DFT results

Calculations on TiW2Ru (#71) with GGA-PBEsol (remark: without LO-TO splitting) yield a maximum zone-center phonon frequency (no LO-TO splitting) of 287 cm^-1.

Calculations on W2Al2S7O (Imm2) with rev-vdW-DF2 (remark: doubtful) yield a DOS near EF (about ±0.4 eV) of 0.283 states/eV per atom.

With OFR2, we obtain for PdRhIn2 (#225) (cell parameters taken from PdNiIn2) a DOS near EF (about ±0.2 eV) of 0.508 states/eV per atom and an average band velocity magnitude at EF of 6.801 10⁵ m/s.

With MS-PBEl, we obtain for La2InCuSi2 (#187) (cell parameters taken from La2AgCuSi2) a DOS near EF (about ±0.2 eV) of 0.691 states/eV per atom.

Calculations on AlPSiS (#156) with rVV10 (remark: without LO-TO splitting) yield a maximum zone-center phonon frequency (no LO-TO splitting) of 509 cm^-1.

Calculations on CdHg3S4 (R3m) (at 0.5 GPa) with r2SCAN meta-GGA (remark: doubtful: the gap is so narrow that the bands may be crossed or inverted) yield a calculated minimum direct band gap of 0.125 eV.

With LAK, we obtain for InAl2NSb2 (#44) (remark: doubtful: it includes the strain energy of another functional's geometry) a ΔHf of -0.29 eV atom⁻¹.

With GGA-PBEsol, we obtain for YPd2Al (#194) an average volume per atom of 18.3 Å3/atom.

Calculations on SiTe2 (#15) with HSE06+D3 yield a calculated energy gap of 1.38 eV.

Calculations on Ge (Cmcm) with DFT-LDA yield a DOS near EF (about ±0.2 eV) of 0.441 states/eV per atom and an average band velocity magnitude at EF of 13.92 10⁵ m/s.

With r²SCAN+D3(BJ), we obtain for GeIBr2 (#12) (at 6 GPa) a wavenumber of the lowest-lying optical phonon at the Brillouin zone centre (negative if imaginary) of 40.15 cm^-1.

Calculations on Sc3In3YN7 (#160) with PET-OMAD-S (machine-learned potential) yield an average volume per atom of 12.2 Å3/atom.

Calculations on VMnIrNi (Pmmm) (-1% uniaxial strain along [100]) with r2SCAN meta-GGA (remark: doubtful) yield a wavenumber of the lowest-lying optical phonon at the Brillouin zone centre (negative if imaginary) of 158.7 cm^-1.

Calculations on ordered Cd0.25Hg0.25Zn0.5Se (#160) with SOGGA yield a Hill-averaged shear modulus GH of 18.97 GPa, an isotropic Young's modulus in the Voigt–Reuss–Hill (VRH) scheme of 51.34 GPa, a C11 of 85.50 GPa, a C12 of 43.35 GPa, a C13 of 41.38 GPa and a C33 of 101.8 GPa.

Calculations on AgAl3P2Te2 (P-4m2) with PET-MAD-S 1.6 (machine-learned potential) yield a C44 of 26.17 GPa, a νH of 0.315, a longitudinal sound speed in the polycrystalline material of 4.733 km/s, a polycrystalline transverse sound velocity of 2.458 km/s and an elastic Debye temperature θD of 279.4 K.

With GGA-PBEsol, we obtain for Cs2Ga2BiAsO (#8) a polycrystalline transverse sound velocity of 1.622 km/s and an elastic Debye temperature θD of 175.0 K.

Calculations on Cu3Ag (#187) with GGA-PBEsol (remark: without LO-TO splitting) yield a maximum zone-center phonon frequency (no LO-TO splitting) of 244 cm^-1.

With HSE06 hybrid DFT, we obtain for LiVOsPb (#216) an electron effective mass m* of 0.70 m0.

Calculations on EuGe2-type BaSi2 (at 2 GPa) with GGA-PBEsol yield an average volume per atom of 23.6 Å3/atom. Measurements on BaSi2 (P-3m1) at ambient pressure find a volume of 25.20 Å³/atom (diffraction).

Calculations on AuAsO4 (#15) with HSE06+BSE yield an exciton binding energy (lowest direct state) of 1.910 eV.

With r²SCAN+SOC, we obtain for Pd9InSb2 (#164) (sheared by +4.5% between the [0001] and [1-100] axes) a DOS near EF (about ±0.4 eV) of 0.362 states/eV per atom, a strain energy of 4.695 meV/atom and a shear stress τ of 2.033 GPa.

With rev-vdW-DF2, we obtain for ordered Ta0.5Nb0.5As0.5P0.5 (#8) an average volume per atom of 16.8 Å3/atom.

Calculations on ordered Mg0.125Zn0.875S (#156) with DD-RSH-CAM yield a calculated energy gap of 4.23 eV.

Calculations on Na3TlI4 (#65) with PET-MAD-S 1.6+D3(BJ) (machine-learned potential) yield an average volume per atom of 34.8 Å3/atom.

Calculations on CoFe8 (#139) with PET-OMat-S (machine-learned potential) yield an average volume per atom of 10.7 Å3/atom.

With rigid-ion Morse (force field), we obtain for BaZnO2 (#63) (-1.5% biaxial strain parallel to (001)) a strain energy of 4.610 meV/atom and an average in-plane normal stress (+ tensile, − compressive) of -3.260 GPa.

With PET-OMat-S (machine-learned potential), we obtain for ErSc3In2N6 (#156) an average volume per atom of 12.5 Å3/atom.

Calculations on Ca2RhCuN (#123) with HSE06 hybrid DFT yield a C33 of 333.6 GPa, a C44 of 30.29 GPa, a νH of 0.266, a longitudinal sound speed in the polycrystalline material of 5.455 km/s, a polycrystalline transverse sound velocity of 3.079 km/s and an elastic Debye temperature θD of 383.9 K.

With HSE06 hybrid DFT, we obtain for Sc2PBi (#194) (+1.5% biaxial strain parallel to (11-20)) a calculated energy gap of 0.00 eV.

With mBEEF, we obtain for TiNb2WN4 (#25) a ΔHf of -1.05 eV atom⁻¹.

With HSE06 hybrid DFT, we obtain for ordered Hg0.4Zn0.6S0.4Te0.6 (#160) (sheared by +1.5% between the [1-100] and [11-20] axes) a calculated minimum direct band gap of 0.184 eV, a strain energy of 0.508 meV/atom and a shear stress τ of 0.368 GPa.

With PET-OMat-S (machine-learned potential), we obtain for VPtGa (#194) (remark: not the ground state) a bulk modulus B of 163 GPa.